Simulation summary

We ran r2SCAN+SOC on SrIn2I4 in C2/m and found that its V/N is 44.4 Å3/atom.
When Sn11C in P3m1 is calculated with MACE-MPA-0 (machine-learned potential), the frequency of the lowest Γ-point optical mode (negative values denote imaginary frequencies) is 17.63 1/cm.
We ran DFT-PBEsol on LiO in P-6m2 (under an applied pressure of 4 GPa) (remark: without LO-TO splitting) and found that its top zone-centre optical mode is 849 1/cm. When LiO (P63/mmc) at ambient pressure is measured, the highest zone-centre phonon is 790 cm⁻¹ (powder, Raman).
When ordered Sc0.6In0.4N in I4/mmm is calculated with DFT-PBEsol, the elastic-constant Debye temperature T_D is 660.6 K.
We ran DD-r2SCANH+SOC on Sr2GaNbO6 in Fm-3m and found that its calculated E_g (direct) is 5.721 eV. Experiment gives Sr2GaNbO6 (I4/m) a band gap of 3.8 eV (powder, diffuse reflectance).
We ran r2SCAN+D3(BJ)-ATM on Lu4Se3O4 in Amm2 and found that its harmonic average of the effective mass of holes over crystal directions is 0.164 m0.
When Hf2SnS4Se2 in Cm is calculated with DFT (LDA), the V/N is 22.4 Å3/atom.
When CaSnF6 in P312 is calculated with DFT-PBEsol, the frequency of the lowest Γ-point optical mode (negative values denote imaginary frequencies) is 81.54 1/cm, the orientationally averaged electronic relative permittivity ε_r,∞ is 2.135, the n_∞ (orientational average) is 1.461 and the linear birefringence (e-ray index minus o-ray index) is 0.022.
We ran DFT-PBEsol on K2RhO2F in P-3m1 and found that its V/N is 13.7 Å3/atom.
When CaMgSe2 in R-3m is calculated with DFT-PBEsol, the elastic constant C13 is 36.16 GPa, the elastic constant C33 is 102.9 GPa, the elastic constant C44 is 39.25 GPa, the VRH Poisson's ratio is 0.243, the polycrystalline longitudinal sound velocity is 5.109 km/s and the transverse acoustic velocity v_T in polycrystalline form is 2.977 km/s.
We ran DFT-PBEsol on ordered Cd0.25Hg0.75Te in I-42m (under an applied pressure of 3 GPa) and found that its V/N is 32.4 Å3/atom.
We ran PET-OMat-S (machine-learned potential) on ordered Cd0.125Hg0.5Zn0.375S in R3m and found that its formation energy per atom is -0.42 eV per atom.
We ran DFT-r2SCAN on TlBiS2 in R3m and found that its V/N is 27.6 Å3/atom. In the lab, TlBiS2 (R-3m) shows a volume of 26.59 Å³/atom (295 K, diffraction).
We ran DFT-r2SCAN on CaPdAg in Imma and found that its formation energy per atom is -0.51 eV per atom.
We ran r2SCAN+D3(BJ) on La6MoO12 in R-3 and found that its harmonic average of the effective mass of holes over crystal directions is 2.813 m0.
When ordered Sn0.875Si0.125 in R3m ((11-20) biaxial strain, ε = +1.5%) is calculated with DFT-r2SCAN, the lattice strain Δd/d_0 of the (11-20) planes is -0.881 %.
We ran DFT-r2SCAN on Ge2Sn4Se5Te in P3m1 (-1.5% biaxial strain in the (11-20) plane, other dimensions held) and found that its average nearest-neighbor distance is 2.796 angstrom, its minimum first-shell distance around Ge is 2.693 angstrom and its largest Ge–ligand distance in the first coordination shell is 3.079 angstrom.
When LuSbO4 in C2/m is calculated with SCAN+rVV10 (remark: doubtful: it includes the strain energy of another functional's geometry), the formation energy per atom is -2.55 eV per atom.
When MnFeNi10 in C2/m is calculated with MEAM (force field) (remark: without LO-TO splitting), the top zone-centre optical mode is 312 1/cm.
When ZrRh2Cu in P4/mmm is calculated with DFT (LDA), the V/N is 14.2 Å3/atom.
When GaAl2PSb2 in Imm2 is calculated with TM, the calculated band gap is 0.56 eV.
We ran DFT-PBEsol on CsRbLi2Br4 in Amm2 and found that its formation energy per atom is -1.78 eV per atom.
We ran DFT-PBEsol on Na3Ca3P2Sb in P-62m and found that its highest Γ-point phonon frequency of the simulation cell is 247.3 1/cm.
We ran DFT-r2SCAN on CdGa4Sb4S in R3m (remark: doubtful) and found that its lattice thermal conductivity κ_L along c at 300 K is 8.633 W/(m·K).
When BeMgZn2S4 in P-42m (-1.5% biaxial strain in the (100) plane, other dimensions held) is calculated with DFT-r2SCAN, the strain-induced change in total energy is 4.580 meV per atom and the mean in-plane stress σ_∥ (positive = tensile) is -2.674 GPa.
When ordered TaTe1.25Se0.75 in Cm is calculated with HSE06+D3(BJ), the V/N is 22.9 Å3/atom.
When RbLiZnO2 in P3m1 (in the KLiZnO2 lattice) is calculated with TM, the calculated band gap is 2.07 eV.
We ran r2SCAN+SOC on SrMg2InGa in Fmm2 and found that its calculated band gap is 0.00 eV.
When ordered GaSn0.5Ge0.5Se in R3m is calculated with DFT (LDA), the V/N is 25.2 Å3/atom.
When Mo4Pt in R-3m is calculated with DFT-HSE06, the calculated band gap is 0.00 eV.
When NbV3Ni8 in Immm is calculated with PET-OMat-S (machine-learned potential) (remark: doubtful: the cell and its end members may not have kept one structure), the excess enthalpy over a mechanical mixture of I4/mmm NbNi2 and I4/mmm VNi2 is 14.05 meV per atom.
When MoAu6Al in P4/mmm is calculated with PET-OMat-S (machine-learned potential) (remark: not the ground state), the G_H is 9.78 GPa, the Young's modulus (Voigt–Reuss–Hill average) is 28.59 GPa, the elastic constant C11 is 134.7 GPa, the elastic constant C12 is 121.2 GPa, the elastic constant C13 is 121.5 GPa and the elastic constant C33 is 134.2 GPa.